Calculated properties

We ran LDA on LiTaF6 (Fm-3m) and found that its cell volume per atom is 14 Å^3/atom.
We ran SCAN+rVV10 on MgIr2Ga (P4/mmm) (+1.5% biaxial strain in the (100) plane) and found that its cell volume per atom is 14 Å^3/atom.
We ran MACE-MPA-0+D3(BJ) (machine-learned potential) on cubic BAs and found that its cell volume per atom is 14 Å^3/atom. Measurements on it find a volume of 13.63 Å³/atom (diffraction).
When CaIn2O4 (Fd-3m) ((001)-plane biaxial strain: -2.4%) is calculated with r²SCAN, the cell volume per atom is 14 Å^3/atom.